DFT results

With PBEsol, we obtain for ScPb2TaO6 (Pmm2) (remark: doubtful) a harmonic average of the effective mass of holes over crystal directions of 0.576 m_e.
Calculations on La2Sc2SnSi (I4mm) (+1% biaxial strain in the (001) plane) with PBEsol yield a density of electronic states g(E) within roughly 0.2 eV on either side of the Fermi level of 1.384 states/eV per atom, a strain energy of 1.720 meV per atom and a half-trace of the in-plane stress tensor (compression negative) of 1.054 GPa.
Calculations on CuSn4AuBi4 (C2) (+0.8% biaxial strain in the (001) plane) with PBE+D3(BJ) yield a density of electronic states g(E) within roughly 0.2 eV on either side of the Fermi level of 0.515 states/eV per atom.
With PBE+D3(BJ), we obtain for beta-magnesium pyrophosphate (-0.8% biaxial strain in the (001) plane) a calculated energy gap of 5.58 eV.
With rVV10, we obtain for SbB3P4 (Amm2) an atomic volume of 19.4 Å^3/atom.
Calculations on NiSi (nickel monosilicide) (P4/mmm) with r²SCAN yield a calculated energy gap of 0.00 eV. As measured, NiSi (Pnma) has a band gap of 0 eV (a metal, no gap).
Calculations on CaAgVO4 (Cmcm) with PBE+U yield a magnetization M of 0.00 μ_B/atom.
With PBE, we obtain for V2Se8I (I422) (-0.75% uniaxial strain along [110]) a strain energy of 0.055 meV per atom and a longitudinal stress in uniaxial tension (+) or compression (−) of -0.111 GPa.
With RPBE, we obtain for BaCaZr2O6 (Imm2) (on the lattice of BaCaTi2O6) (remark: doubtful) a harmonic average of the effective mass of holes over crystal directions of 1.152 m_e.
Calculations on B5N2P3 (Imm2) with GFN1-xTB (tight binding) yield an atomic volume of 9.3 Å^3/atom.
Calculations on Al2InGaO6 (R3) with PBEsol yield an elastic stiffness c33 of 333.5 GPa, an elastic stiffness c44 of 91.17 GPa, a VRH Poisson's ratio of 0.293, a speed of sound (longitudinal, polycrystalline) of 7.819 km s⁻¹, a shear sound speed (polycrystalline) of 4.234 km s⁻¹ and a Debye temperature derived from elastic moduli of 656.8 K.
With PBEsol, we obtain for Ti4V4CN7 (Amm2) (remark: doubtful) a largest atomic spin magnetic moment of 0.569 Bohr magnetons.